* monoclinic Ti<sub>2</sub>Nb<sub>7</sub> (#12), pressurized to 2 GPa: PBEsol elastic Debye temperature 276.0 K
* orthorhombic Hf<sub>2</sub>C (#62): SevenNet-l3i5 (machine-learned potential) formation energy -0.7 eV/atom
* c-Hf<sub>3</sub>N<sub>4</sub>, -1.2% strain applied along the [111] axis: r²SCAN calculated smallest direct gap 1.345 eV; vs expt.: unstrained Hf3N4 (I-43d): band gap 1.8 eV (at an unstated temperature, by x-ray absorption and emission)
* Hf3Te2 (I4/mmm), +2.4% biaxial strain in the (001) plane: r2SCAN+D3(BJ) volume 25 Å³/atom